DFT results

[rev-vdW-DF2] CdHg2ZnTe4 [I-4, No. 82]: cell volume per atom = 35 Å³/atom
[r2SCAN meta-GGA] Fr2CaH4 [I4/mmm, No. 139]: static relative permittivity = 8
[rev-vdW-DF2] SrCaN12 [F222, No. 22]: θD from elastic constants = 363.1 K
[r2SCAN meta-GGA] Cs3KH4O4 [P1, No. 1]: wavenumber of the lowest-lying optical phonon at the Brillouin zone centre (negative if imaginary) = 43.29 1/cm, mean electronic dielectric constant ε∞ = 2.663, long-wavelength refractive index n∞ averaged over polarisation directions = 1.632
[optB88-vdW] AgCdPO4 [I-4, No. 82]: directional harmonic mean hole mass ⟨1/mh*⟩⁻¹ = 2.381 m_e
[r2SCAN+SOC] BaLaAgS3 [Cmcm, No. 63], +3% uniaxial strain along [001], other dimensions held: energy difference ΔE with respect to the unstrained lattice = 5.911 meV per atom, uniaxial tensile stress (negative in compression) = 2.282 GPa
[HSE06 hybrid DFT] TaNb2 [Cmcm]: wavenumber of the lowest-lying optical phonon at the Brillouin zone centre (negative if imaginary) = 90.01 1/cm
[r2SCAN+D3(BJ)] Sc2In2Se5S [Cm, No. 8]: directional harmonic mean hole mass ⟨1/mh*⟩⁻¹ = 0.451 m_e, G_Hill = 17.58 GPa, VRH Young's modulus = 45.35 GPa, ν (Hill average) = 0.290
[HSE06+D3(BJ)] Zr3S5Te [P3m1, No. 156], -1.5% uniaxial strain along [11-20]: density of electronic states g(E) within roughly 0.2 eV on either side of the Fermi level = 0.158 states/eV per atom, energy difference ΔE with respect to the unstrained lattice = 2.060 meV per atom, uniaxial tensile stress (negative in compression) = -1.879 GPa
[HSE06 hybrid DFT] BaIn2Te4 [Cccm, No. 66]: ΔHf = -1.0 eV per atom
[BLYP] wolframite-type magnesium molybdate: cell volume per atom = 12 Å³/atom [measured: MgMoO4 (C2/m): volume = 13.23 Å³/atom (293 K, diffraction)]
[DFT (PBEsol)] Si2N2O [Cmc21], -4.5% biaxial strain in the (010) plane: wavenumber of the lowest-lying optical phonon at the Brillouin zone centre (negative if imaginary) = 202.9 1/cm, κl,avg (300 K) = 67.75 W/(m·K), average lattice thermal conductivity of the isotopically pure crystal at 300 K = 68.59 W/(m·K)
[DFT (PBEsol)] GaAl4Sb5 [I-4m2, No. 119]: transverse elastic wave velocity in the polycrystal = 2.561 km/s, θD from elastic constants = 275.8 K
[r2SCAN meta-GGA] Re5Ga [Cmmm], -1.5% biaxial strain in the (100) plane: longest Re–X distance (X = first-shell neighbor) = 2.828 Å, lattice strain perpendicular to the (100) planes = 1.694 %
[DFT (PBEsol)] ZrTaSi [I4/mmm], +1.5% shear strain between [001] and [100]: wavenumber of the lowest-lying optical phonon at the Brillouin zone centre (negative if imaginary) = 137.1 1/cm
[SOGGA] HfCuNiAl [P6_3mc, No. 186]: ΔHf = -0.5 eV per atom
[HSE06+D3(BJ)] HfTiSe2Te2 [P-3m1, No. 164]: calculated electronic band gap = 0.0 eV
[revPBE0] FrLuS2 [P6_3/mmc, No. 194]: calculated minimum vertical band gap = 4.058 eV
[N12] BaVN3 [Cmcm, No. 63], at 16 GPa: cell volume per atom = 13 Å³/atom
[HSE06 hybrid DFT] FrFeF6 [R-3m, No. 166]: calculated electronic band gap = 4.1 eV
[DFT (PBEsol)] Mg3SSeTe [Imm2, No. 44]: ΔHf = -1.1 eV per atom
[HSE06 hybrid DFT] Mo2RhAl9 [P312]: density of electronic states g(E) within roughly 0.4 eV on either side of the Fermi level = 0.245 states/eV per atom
[HSE06 hybrid DFT] La2O [P6_3mc, No. 186]: stiffness matrix element C44 = 6.08 GPa, ν (Hill average) = 0.365, polycrystalline longitudinal sound velocity = 3.418 km/s, transverse elastic wave velocity in the polycrystal = 1.578 km/s, θD from elastic constants = 178.8 K
[r2SCAN meta-GGA] TiIrFeGe [I-4m2] (remark: without LO-TO splitting): highest-frequency Γ mode without LO–TO splitting = 280 1/cm
[HSE06 hybrid DFT] SrYSi [P4/nmm, No. 129]: calculated electronic band gap = 0.0 eV
[DFT (PBEsol)] Ti3CuAl2 [P4/mmm]: ΔHf = -0.3 eV per atom
[HISS] CePdBi [P6_3/mmc, No. 194], on the lattice of CePdSb: calculated electronic band gap = 0.0 eV
[SevenNet-0 (machine-learned potential)] LaMnGa [P4/nmm, No. 129] (remark: not the ground state): incompressibility = 45 GPa
[HSE06 hybrid DFT] Ni4SeTe3 [R3m, No. 160]: ΔHf = -0.1 eV per atom
[r2SCAN+rVV10] CaSr2Br6 [R-3m, No. 166]: crystallographic density Dx = 3.657 g cm⁻³, average nearest-neighbor distance = 3.002 Å, cell length a = 4.441 Å, cell length c = 55.40 Å, average distance from the Sr site to its 6 nearest neighbors = 3.032 Å
[PBEsol+U] MgHg5Se4Te2 [P3m1]: cell volume per atom = 30 Å³/atom
[HISS] Ta3Ni [Pm-3n, No. 223]: ν (Hill average) = 0.291, polycrystalline longitudinal sound velocity = 4.885 km/s, transverse elastic wave velocity in the polycrystal = 2.650 km/s, θD from elastic constants = 348.2 K